At the r²SCAN+rVV10 level, AgAuCF6 in P21 shows a D_calc of 5.74 g/cm^3, an energy relative to the most stable decomposition products of 54 meV atom⁻¹, a cohesive energy (E_coh) of 3.76 eV atom⁻¹ and a density of states at the Fermi level of 0.09 per eV per atom.
At the r²SCAN+U+rVV10 level, CuFeO(OH)F2 in P1 shows a shear modulus of 57 GPa and a Young's modulus (Y) of 149 GPa.
According to r²SCAN, the (116) surface of K2MgMn2P2F2 in I4/mmm (remark: perhaps lowered by a distortion) has a surface energy per unit area of 0.7 J/m².
At the r²SCAN level, Sr2Mg3O5 in Pmmn shows a D_calc of 4.20 g/cm^3, an energy relative to the most stable decomposition products of 69 meV atom⁻¹ and a cohesive energy (E_coh) of 5.20 eV atom⁻¹.
At the r²SCAN+U level, Fe3GaO4F4 in P21/m shows a net spin moment of 0.4 μB per atom.
At the r²SCAN level, Mn2VS4 in P-1 shows a cell volume per atom of 18 Å³ per atom.
According to UppASD on a fit to orders in HSE06, KMnSb in P4/nmm has a Néel temperature used in the spin-dynamics simulation of 325 K and a highest-energy magnon linewidth at 300 K of 2.5 THz.
At the r²SCAN level, Ag2AlBO4 in Pc shows a cell volume per atom of 11 Å³ per atom.
According to r²SCAN+U, InTiF4 in Cmcm has a theoretical bandgap energy of 0.0 eV.
At the r²SCAN+rVV10 level, IrP2O5 in Cm shows a net spin moment of 0.0 μB per atom.
At the HSE level, Sr2ZrReO6 in I4/m shows a theoretical bandgap energy of 1.9 eV.
According to r²SCAN+rVV10, Zr2O3(NO3)2 in C2/m has a net spin moment of 0.0 μB per atom.
According to r²SCAN+U, Sr3MnO5 in I4/mmm has an E_form of -2.6 eV atom⁻¹.
According to GGA-PBEsol, Ti2Co3CuGa2 in P42/mcm has a theoretical bandgap energy of 0.0 eV.
According to r²SCAN, Ba4Ni2O7 in C2/m (remark: the magnetic order is undecided) has a net spin moment of 0.2 μB per atom.
At the r²SCAN+DMFT at 600 K with a fixed double counting, paramagnetic level, NbV2Se2 in P-3 (double counting: fixed, bands: r2scan, kelvin: 600) shows a gap in the paramagnetic DMFT spectral function of 0.0 eV, a DMFT quasiparticle mass enhancement m*/mb of 1.42, a linear specific-heat coefficient γ (DMFT, per f.u.) of 11.1 mJ/(mol K²), a maximum persistent local moment μ_loc (one Cartesian component, paramagnetic DMFT) of 0.43 μ_B and a max. local √⟨m_z²⟩ (DMFT) of 1.99 μ_B.
According to r²SCAN+rVV10, Li2MgAs2 in R-3m has an E_form of -0.7 eV atom⁻¹.
At the a learned potential, on a structure that the potential relaxed and DFT didn't level, ScNi4Be8 in I4/mmm shows a MLIP-relaxed volume (no DFT relaxation) of 10.05 Å³ per atom, a formation energy from a machine-learning potential on its own relaxed structure without DFT relaxation of -0.243 eV atom⁻¹ and a MLIP energy above competing phases (MLIP-relaxed structure, no DFT relaxation) of 129 meV atom⁻¹.
At the GGA-PBEsol level, RuNbO4 in I41md shows a B0 of 252 GPa.
According to the RPA on the spins' coupling (on r²SCAN+U's orbitals), Fe3ScO6 in R-3 has a FM stabilisation energy in the random-phase approximation (RPA) of -221 meV per magnetic atom.
According to r²SCAN, tetragonal ZrOS in P4/nmm has a shear modulus of 93 GPa and a Young's modulus (Y) of 238 GPa.
According to r²SCAN+rVV10, YScTe3 in P2/c has a net spin moment of 0.0 μB per atom.
According to r²SCAN, Ga3WN5 in Pc has a D_calc of 7.49 g/cm^3, an energy relative to the most stable decomposition products of 93 meV atom⁻¹ and a cohesive energy (E_coh) of 4.99 eV atom⁻¹.
According to r²SCAN, anatase-type ZrO2 has a cell volume per atom of 14 Å³ per atom. Experimentally, ZrO2 (P21/c) has a volume of 11.74 Å³/atom (diffraction).
At the r²SCAN+rVV10 level, Bi2MoO5 in Pc shows a D_calc of 8.12 g/cm^3, an energy relative to the most stable decomposition products of 62 meV atom⁻¹, a cohesive energy (E_coh) of 4.83 eV atom⁻¹ and a density of states at the Fermi level of 0.03 per eV per atom.
According to r²SCAN, the (112) surface of Mn4Pd3Zn in Pmmm has a surface energy per unit area of 1.5 J/m².
At the r²SCAN level, Nb6NiAl in Pm-3 shows a B0 of 179 GPa.
At the r²SCAN+rVV10 level, MgB2C2 in Pbcn shows an E_form of -0.2 eV atom⁻¹.
At the r²SCAN+U level, MgMnScO4 in P4/nmm (remark: the magnetic order is undecided) shows a largest atomic magnetic moment of 3.29 μ_B, a magnetization of 0.61 T, a magnitude of the spin polarisation of the Fermi-level density of states of 72 % and a min(E_non-FM) − EFM of 0.0 meV per magnetic atom.
According to r²SCAN, the (20-21) surface of Fe6SiP2 in P-6 has a surface energy per unit area of 1.5 J/m².
At the r²SCAN level, Co2BeB in P-6m2 shows a D_calc of 6.57 g/cm^3, an energy relative to the most stable decomposition products of 231 meV atom⁻¹, a cohesive energy (E_coh) of 4.91 eV atom⁻¹ and a density of states at the Fermi level of 0.38 per eV per atom.
According to derived from the RPA on the volume (on r²SCAN's orbitals), U4Co3Ni in P-4m2 has a RPA mass density of 16.68 g/cm^3.